When Zr2Ge [P4/nmm] is calculated with r2SCAN, the volume is 20.2 A^3/atom.
We ran PET-OMat-S (machine-learned potential) on Zn8SeTe7 [P-4m2] and found that its volume is 28.8 A^3/atom.
When Hf2Ge [I4/mcm] (-3% biaxial strain parallel to (001)) is calculated with r2SCAN+SOC, the volume is 18.4 A^3/atom.
When RbScSe2 [R-3m] is calculated with r2SCAN, the volume is 27.6 A^3/atom.
We ran r2SCAN on Cs2KInBr4 [P2/m] (at 6 GPa) and found that its volume is 32.8 A^3/atom.
When TaSiC2 [Pmn2_1] is calculated with MACE-MPA-0 (machine-learned potential), the volume is 12.2 A^3/atom.
We ran PBEsol on Al3SeS [P2/m] and found that its volume is 19.2 A^3/atom.
When AuIn2 [P4/mmm] is calculated with SevenNet-l3i5 (machine-learned potential), the volume is 24.9 A^3/atom. When AuIn2 (Fm-3m) is measured, the volume is 22.91 Å³/atom (diffraction).
When NbV2C2 [R-3m] is calculated with AM05, the volume is 10.9 A^3/atom.
We ran HSE06 on D022 vanadium trialuminide (+0.8% uniaxial strain parallel to [100]) and found that its volume is 14.4 A^3/atom.
We ran optPBE-vdW on Ag2AuIn [P4/mmm] and found that its volume is 19.3 A^3/atom.
We ran HSE06 on Ge2Sn4SiC [Amm2] (-1.6% uniaxial strain parallel to [100]) and found that its volume is 24.7 A^3/atom.
We ran optB88-vdW on TiHfV2N4 [P3m1] and found that its volume is 11.5 A^3/atom.
When FeCo2InGa3 [C2/m] is calculated with HISS (remark: doubtful), the volume is 15.8 A^3/atom.
We ran r2SCAN on Ba2SbAsO7 [Imma] and found that its volume is 13.9 A^3/atom.
When TeO2 [Fdd2] (at 5 GPa) is calculated with r2SCAN, the volume is 14.3 A^3/atom. In experiments on TeO2 (P41212) at ambient pressure, the volume is 14.66 Å³/atom (diffraction).
We ran PBEsol+U on Fr2MoCuI6 [Fm-3m] (remark: not the ground state) and found that its volume is 35.9 A^3/atom.
When SnCl3Br [Pmn21] (at 1.5 GPa) is calculated with rVV10, the volume is 28.4 A^3/atom.
We ran PBEsol on HfFeIrGa [F-43m] and found that its volume is 14.3 A^3/atom.
We ran PBEsol on B3 magnesium selenide (-0.75% biaxial strain parallel to (110)) and found that its volume is 25.9 A^3/atom.
We ran r2SCAN on Ir3Ge [I4/mcm] and found that its volume is 14.3 A^3/atom.
When SrCaSn2TeS3 [Pm] is calculated with HSE06, the volume is 28.8 A^3/atom.
We ran WC on BaMgPd2Zn2 [P-3m1] (+0.5% biaxial strain in the (11-20) plane) and found that its volume is 21.0 A^3/atom.
When YTi2N3 [I4/mmm] (at 3 GPa) is calculated with revTPSS, the volume is 11.1 A^3/atom.
When TlGeSbBr6 [P312] is calculated with revTPSS, the volume is 36.1 A^3/atom.
When Mg8Cu2AlZn [P422] (+0.5% uniaxial strain parallel to [001]) is calculated with r2SCAN, the volume is 18.9 A^3/atom.
When Mg3Y6CuNi2 [Cmmm] is calculated with PBEsol, the volume is 23.0 A^3/atom.
When Y2ScInN4 [P4/mmm] (-1.5% biaxial strain parallel to (001)) is calculated with BEEF-vdW, the volume is 13.5 A^3/atom.
When Pd3Al [P4/mbm] is calculated with EAM (force field) (remark: doubtful), the volume is 15.2 A^3/atom.
When wolframite-type scandium tantalate [P2/c] (+0.75% biaxial strain parallel to (010)) is calculated with SevenNet-0 (machine-learned potential), the volume is 12.1 A^3/atom.
We ran r2SCAN+SOC on Pt2Cu [C2/c] and found that its volume is 14.2 A^3/atom.
We ran PBEsol on Na2ScSbSe4 [P2/m] and found that its volume is 23.9 A^3/atom.